We ran DFT-PBEsol on AlGa$_{3}$N$_{4}$ [Pm, #6] and found that its V/N is 11 Å³ per atom.
When CdTe$_{5}$Zn$_{4}$ [I$\bar{4}$m2, #119] is calculated with DFT (LDA), the V/N is 29 Å³ per atom.
When Al$_{2}$N$_{7}$Sc$_{4}$Y [I4mm, #107] is calculated with PET-MAD-S 1.6 (machine-learned potential), the V/N is 11 Å³ per atom.
We ran LAK on Hf$_{3}$O$_{8}$Ti [P2/m, #10] (at 3 GPa) and found that its V/N is 12 Å³ per atom.
We ran GFN1-xTB (tight binding) on Pb2SiSe4 [P21/c] (+3% uniaxial strain along [001]) and found that its V/N is 25 Å³ per atom. In experiments on unstrained Pb2SiSe4 (P21/c), the volume is 27.97 Å³/atom (diffraction).
When HZO [Pmmn, #59] (-0.5% uniaxial strain along [100]) is calculated with SevenNet-0 (machine-learned potential), the V/N is 11 Å³ per atom.
We ran DFT-PBEsol on fluorite-type titanium hydride and found that its V/N is 7 Å³ per atom. Experimentally, TiH2 (Fm-3m) has a volume of 7.25 Å³/atom (diffraction).
We ran DFT-PBE on GeZrO4 [P21/c] and found that its V/N is 11 Å³ per atom. As measured, GeZrO4 (I41/a) has a volume of 10.41 Å³/atom (diffraction).
When AsFHg$_{2}$ [P$\bar{6}$m2, #187] (+0.75% biaxial strain in the (0001) plane) is calculated with PET-OMat-S (machine-learned potential), the V/N is 25 Å³ per atom.
When Hf2TiS3Se3 [P3m1] (-1.2% biaxial strain in the (0001) plane) is calculated with PET-OMAD-S+D3(BJ) (machine-learned potential), the V/N is 20 Å³ per atom.
We ran DFT-PBEsol on rubidium aluminate [Fd$\bar{3}$m, #227] and found that its V/N is 16 Å³ per atom. Measurements on it find a volume of 15.47 Å³/atom (diffraction).
We ran DFT-PBEsol on iron platinum [Pm$\bar{3}$m, #221] (remark: not the ground state) and found that its V/N is 14 Å³ per atom. Experimentally, FePt (P4/mmm) has a volume of 13.70 Å³/atom (diffraction).